## wurtzite ZnS [P6_3mc, #186]
PW91 results
calculated smallest direct gap: 2.044 eV
measured: band gap 3.91 eV (2H, 2 K, gap at Gamma)

## rutile TiO2, +2% uniaxial strain along [001]
hybrid DFT (HSE06) results
calculated smallest direct gap: 3.356 eV
measured: unstrained TiO2 (rutile, P42/mnm): smallest direct gap 3.2 eV

## Zr2PbBaO6 [Pmm2, #25], -3.6% uniaxial strain along [100]
hybrid DFT (HSE06) results
calculated smallest direct gap: 4.995 eV

## dolomite-type SrB2SnO6, +3% biaxial strain in the (0001) plane, other dimensions held
HSE06@PBE results
calculated smallest direct gap: 5.368 eV

## SrHF [F-43m]
DFT (PBE) results
calculated smallest direct gap: 4.724 eV

## ZrLi2TeO6 [R3, #146]
hybrid DFT (HSE06) results
calculated smallest direct gap: 4.758 eV

## ZrCl4 [P2/c, #13], -3.6% biaxial strain in the (001) plane
HSE06@PBE results
calculated smallest direct gap: 5.166 eV

## Zn2Mg5Se7 [Immm, #71]
DFT (r2SCAN) results
calculated smallest direct gap: 1.042 eV

## TiHfPb2O6 [Amm2, #38]
revTPSS results
calculated smallest direct gap: 2.299 eV

## Hf2TiMoO8 [Cm]
r2SCAN+rVV10 results
remark: doubtful: the gap is so narrow that the bands may be crossed or inverted
calculated smallest direct gap: 0.019 eV

## Al3GaO6 [R3, #146], +3% uniaxial strain along [0001]
HSE06@PBE results
calculated smallest direct gap: 6.427 eV
measured: Al3GaO6 (alloy, R-3c): band gap 7.88 eV (film, XPS energy-loss onset)

## ZnCd2Se3 [P3m1, #156]
r2SCAN+D3(BJ) results
calculated smallest direct gap: 1.142 eV
measured: ZnCd2Se3 (alloy, P63mc): band gap 1.99 eV (295 K, photoluminescence)